Simulation summary

wurtzite-derived Zn₂PN₃ was studied in r2SCAN-L, where its volume equals 11 Å³ per atom. Within PBE+D3, chalcopyrite GaCuS₂ [I4̄2d] is found to have a volume of 18 Å³ per atom. As measured, GaCuS2 (I-42d) has a volume of 18.72 Å³/atom (diffraction). Cu3SbSe3 [Pnma] was studied in rVV10, where its volume equals 22 Å³ per atom. In experiments on Cu3SbSe3 (Pnma), the volume is 20.70 Å³/atom (diffraction). Within B3LYP, β-Ge₃N₄ [P6₃/m] is found to have a volume of 13 Å³ per atom. C15 V₂Zr [Fd3̄m] was studied in optB88-vdW, where its volume equals 16 Å³ per atom. Experimentally, it has a volume of 17.23 Å³/atom (diffraction). Within SCAN, AlB2-type ErSi₂ is found to have a volume of 18 Å³ per atom. AgAsSe₂ [R3̄m] was studied in LAK, where its volume equals 23 Å³ per atom. When AgAsSe2 (R-3m) is measured, the volume is 22.54 Å³/atom (diffraction). Within revPBE+D3, antifluorite K₂O is found to have a volume of 22 Å³ per atom. In experiments on it, the volume is 22.22 Å³/atom (diffraction). Within BLYP, Li [Im3̄m] is found to have a volume of 20 Å³ per atom. In the lab, it shows a volume of 21.61 Å³/atom (293 K, diffraction). Within r2SCANh, La₅Si₃ [I4/mcm] is found to have a volume of 28 Å³ per atom. Experiment gives La5Si3 (I4/mcm) a volume of 28.05 Å³/atom (diffraction). Within BLYP, perovskite CoRbF₃ is found to have a volume of 15 Å³ per atom. Within RPBE, ICl [P2₁/c] (remark: it relaxed far from the starting structure) is found to have a volume of 61 Å³ per atom. As measured, ICl (P21/c) has a volume of 35.72 Å³/atom (diffraction). Nb3Au [Pm-3n] was studied in optB86b-vdW, where its volume equals 18 Å³ per atom. Experiment gives it a volume of 17.56 Å³/atom (diffraction). Within vdW-DF3-opt2, Na3As-type Na₃Sb is found to have a volume of 29 Å³ per atom. In the lab, Na3Sb (P63/mmc) shows a volume of 29.48 Å³/atom (diffraction). Y2Mo4O15 [P21/c] was studied in BLYP, where its volume equals 18 Å³ per atom. Experiment gives it a volume of 15.79 Å³/atom (293 K, diffraction). Within r2SCAN-L, MnP-type PdGe [Pnma] is found to have a volume of 16 Å³ per atom. When it is measured, the volume is 15.75 Å³/atom (diffraction).